{"compound": "Ba2SrTl", "space_group": "I4/m", "method": "r2SCAN+rVV10", "formation energy per atom [eV/atom]": -0.3}
{"compound": "cubic TlB2F7", "space_group": "Pa-3", "method": "DFT-r2SCAN", "crystallographic density Dx [g/cm³]": 4.04, "energy above the convex hull of competing phases [meV atom⁻¹]": 23, "cohesive energy [eV/atom]": 4.94}
{"compound": "trigonal Co2Ni2H", "space_group": "P-3m1", "method": "DFT-r2SCAN", "atomic volume [Å^3/atom]": 9}
{"compound": "orthorhombic CaSc2S4", "space_group": "Pnma", "method": "r2SCANh", "atomic volume [Å^3/atom]": 21, "experiment": "volume 20.63 Å³/atom (diffraction)"}
{"compound": "cubic SrNi5", "space_group": "F-43m", "method": "DFT-r2SCAN", "crystallographic density Dx [g/cm³]": 7.53, "energy above the convex hull of competing phases [meV atom⁻¹]": 282, "cohesive energy [eV/atom]": 3.91, "DOS at the Fermi level [per eV per atom]": 1.00}
{"compound": "MnTiO4", "space_group": "Cmmm", "method": "r2SCAN+U", "crystallographic density Dx [g/cm³]": 4.68, "energy above the convex hull of competing phases [meV atom⁻¹]": 13}
{"compound": "monoclinic Cs2ScGaS4", "space_group": "C2", "method": "DFT-HSE06", "computed direct band gap [eV]": 3.92, "crystallographic density Dx [g/cm³]": 3.10, "energy above the convex hull of competing phases [meV atom⁻¹]": 41}
{"compound": "hexagonal FeWN2", "space_group": "P63/mmc", "system": "wavelength: 633, thickness: 10", "method": "r2SCAN, from the optical spectrum", "conduction-electron plasma energy [eV]": 3.06}
{"compound": "cubic mercury indium sulfide (HgIn2S4)", "space_group": "Fd-3m", "method": "r2SCAN, on the structure from r2SCAN+rVV10", "r2SCAN electronic dielectric constant ε∞": 7.63}
{"compound": "tetragonal Zn2BeCrN4", "space_group": "I-4", "method": "DFT-r2SCAN", "crystallographic density Dx [g/cm³]": 5.10, "energy above the convex hull of competing phases [meV atom⁻¹]": 55, "cohesive energy [eV/atom]": 4.13}
{"compound": "orthorhombic CsNiPdF5", "space_group": "Imma", "method": "r2SCAN+U", "largest altermagnetic splitting between spin-up and spin-down bands [eV]": 0.18, "avg. altermagnetic splitting ΔE_avg [eV]": 0.016, "energy gain of the most stable altermagnetic configuration over the lowest non-altermagnetic one [meV per magnetic atom]": 1.0}
{"compound": "LaNiBi2", "space_group": "P21/m", "method": "DFT-r2SCAN", "shear modulus μ [GPa]": 30, "Young's modulus (Y) [GPa]": 79}
{"compound": "Sr2CrMn2P3", "space_group": "P3m1", "method": "DFT-r2SCAN", "crystallographic density Dx [g/cm³]": 4.03, "cohesive energy [eV/atom]": 3.82, "DOS at the Fermi level [per eV per atom]": 0.24}
{"compound": "VFe", "space_group": "Pm-3m", "method": "DFT-r2SCAN", "magnetic moment [μ_B/atom]": 0.4, "experiment": "saturation moment per atom 0.49 μB (CuZn type, 0 K, ordered state)"}
{"compound": "orthorhombic KLuP2S6", "space_group": "Fdd2", "method": "DFT-r2SCAN", "atomic volume [Å^3/atom]": 30}
{"compound": "Heusler LaAu2In", "method": "DFT-PBE", "magnetic moment [μ_B/atom]": 0.0}
{"compound": "triclinic Bi8B27O36F9", "space_group": "P1", "method": "r2SCAN+rVV10", "magnetic moment [μ_B/atom]": 0.0}
{"compound": "tetragonal CsTl2I2Cl", "space_group": "I4/mmm", "method": "r2SCAN+rVV10", "formation energy per atom [eV/atom]": -1.2}
{"compound": "orthorhombic PbCuO2Br", "space_group": "Cmcm", "method": "r2SCANh", "energy above the convex hull of competing phases [meV atom⁻¹]": 23}
{"compound": "rhombohedral MnBO3", "space_group": "R-3", "method": "DFT-HSE06", "atomic volume [Å^3/atom]": 9}
{"compound": "tetragonal HfZrPd", "space_group": "P4/nmm", "method": "DFT-r2SCAN", "bulk modulus B [GPa]": 137}
{"compound": "U2WOs2", "space_group": "Cmcm", "system": "no spin", "method": "DFT-r2SCAN", "crystallographic density Dx [g/cm³]": 19.68, "cohesive energy [eV/atom]": 7.10, "DOS at the Fermi level [per eV per atom]": 0.609}
{"compound": "tetragonal Nd2SnO2", "space_group": "I4/mmm", "method": "DFT-r2SCAN", "formation energy per atom [eV/atom]": -2.7}
{"compound": "VTcCl6", "space_group": "P-31m", "method": "r2SCAN+U+rVV10", "maximum local magnetic moment [Bohr magnetons]": 2.49, "spontaneous magnetization [T]": 0.35}